| compound | symmetry | case | theory | remark | result | lab value |
|---|---|---|---|---|---|---|
| InNiCoSb(001) | P21 | 15.3 Å film | MACE-MPA-0 (machine-learned potential) | - | surface energy per unit area 0.45 J/m2 | - |
| VYGe(100) | P4/nmm | 9.6 Å film | DFT-LDA | doubtful: it includes the strain energy of another functional's geometry | surface energy per unit area 1.97 J/m2 | - |
| RhTiSi | Pnma | - | r²SCAN | - | D(E) averaged from about 0.4 eV below to about 0.4 eV above EF 0.693 states/eV per atom | - |
| Al4CuIr3(110) | P4/mmm | 10.5 Å film | BEEF-vdW | doubtful | D(E) averaged from about 0.2 eV below to about 0.2 eV above EF 0.378 states/eV per atom | - |
| RuY3Ba | - | thin (001)-oriented layer, about 13 Å thick (on the ordered crystal's own axes), with La for the outermost Ba | vdW-DF-cx | doubtful: the run may have ended in a false, metastable or unconverged electronic or spin state | total magnetic moment per atom 0.00 Bohr magnetons per atom | - |
| IrV3Zr2 | P63/mmc | - | PET-OMAD-S (machine-learned potential) | - | mean atomic volume 15.9 Å3/atom | - |
| Pt2ZrS3Se3 | P3m1 | Cl_{Se} (site 2 of 3), 1 in 12 | PET-OMat-S+D3(BJ) (machine-learned potential) | - | substitution energy 0.30 eV | - |
| Au3Pd2La3(110) | Cmcm | 7.7 Å film | HSE | - | calculated VBM–CBM gap 0.00 eV | - |
| ScY4La4(100) | I4/mmm | 10.6 Å film | PET-MAD-S 1.6 (machine-learned potential) | - | surface energy per unit area 1.04 J/m2 | - |
| ordered In0.625Ga0.375Se0.5S0.5 | P3m1 | neutral V_{Ga} (site 2 of 3), 48-atom cell | HSEsol | - | total spin magnetic moment of the cell 1 Bohr magnetons; maximum local spin moment 0.107 Bohr magnetons | - |
| NiCl2 | P63mc | sheet, 3 layers | rVV10 | - | ionization potential 6.82 eV | - |
| ordered Cd0.2Zn0.8Se0.4Te0.6(010) | Cm | 4.2 Å film | optB88-vdW | doubtful: it includes the strain energy of another functional's geometry | surface energy per unit area 0.35 J/m2 | - |
| Be3SeS2 | C2/m | - | DFT-LDA | - | mean atomic volume 15.9 Å3/atom | - |
| HgZnCd4Se5Te | Cm | - | HSE | - | mean atomic volume 29.1 Å3/atom | - |
| IrGe2 | C2/m | neutral Ir_{Ge} (5-fold site), 36-atom cell | r²SCAN | - | D(E) averaged from about 0.4 eV below to about 0.4 eV above EF 0.393 states/eV per atom | - |
| CuLaSrSe3(010) | P21/m | 8.2 Å film | HISS+SOC | doubtful: it includes the strain energy of another functional's geometry | surface energy per unit area 0.68 J/m2 | - |
| B1 InN | - | Pd_{In}, 1 in 16 | GGA-PBEsol | - | D(E) averaged from about 0.4 eV below to about 0.4 eV above EF 0.171 states/eV per atom | - |
| Nb2Te3 | P21/m | - | PET-OMAD-S (machine-learned potential) | - | bulk modulus 68 GPa | - |
| Ca4RhPd3 | P4/mmm | neutral Pd-on-Rh antisite, 32-atom cell, from the pure elements | r²SCAN | - | defect formation enthalpy ΔHf -0.75 eV | - |
| Cu2Pd3(101) | P4/mmm | 10.8 Å film | r²SCAN | - | vacuum work function 4.80 eV | - |
| ZrSiSe4 | I41/a | - | PET-OMat-S (machine-learned potential) | - | mean atomic volume 22.6 Å3/atom | - |
| Pt2S3 | R-3m | neutral V_{S} (site 2 of 3), 30-atom cell | r²SCAN+D3(BJ) | - | mean radial displacement of the defect's first coordination shell (positive outward) -0.015 Å; maximum host-atom displacement 0.084 Å | - |
| ZnCuHf(11-20) | P-6m2 | 6.4 Å film | MACE-MPA-0 (machine-learned potential) | - | surface energy per unit area 1.55 J/m2 | - |
| Co5Rh2Ru2 | Imm2 | - | r²SCAN | - | enthalpy of formation 0.12 eV atom⁻¹ | - |
| PbBi2SnO6 | R3 | - | GGA-PBEsol | - | enthalpy of formation -1.35 eV atom⁻¹ | - |
| rocksalt CdO | - | - | PBEsol+D3(BJ) | - | calculated VBM–CBM gap 0.00 eV | band gap = 0.8 eV |
| HfPt3La2Ge4 | C222 | Sb_{Ge} (site 1 of 3), 1 in 12 | HSE | doubtful: it includes the strain energy of another functional's geometry | substitution energy 0.53 eV | - |
| M-TaYO4 | C2/c | - | DD-r²SCANH | - | calculated maximum gap around the Fermi energy 6.321 eV; calculated highest occupied to lowest unoccupied eigenvalue gap 6.321 eV | optical gap = 5.0 eV (single crystal, absorption edge from Tauc plots of polarized transmittance) |
| InGa3As2Sb2 | Pmm2 | neutral Sb vacancy (next to 2 Ga and 2 In), 32-atom cell, from the pure elements | GGA-PBEsol | - | defect formation enthalpy ΔHf 1.75 eV | - |
| ordered In0.125Ga0.875P0.75As0.25 | Cm | Al_{Ga} (site 4 of 7), 14.3% Al | HSE | - | calculated maximum gap around the Fermi energy 2.007 eV; calculated highest occupied to lowest unoccupied eigenvalue gap 2.007 eV | - |
| TiVO4 | C2/m | (001) surface, 6.2 Å film | PBEsol+SOC | doubtful: it includes the strain energy of another functional's geometry | surface energy per unit area 0.72 J/m2 | - |
| FeAcNaH6 | P3m1 | neutral V_{H} (site 2 of 2), 27-atom cell | PBE0-1/3 | - | calculated maximum gap around the Fermi energy 3.239 eV; calculated highest occupied to lowest unoccupied eigenvalue gap 3.239 eV; total spin magnetic moment of the cell 1 Bohr magnetons; maximum local spin moment 0.372 Bohr magnetons | - |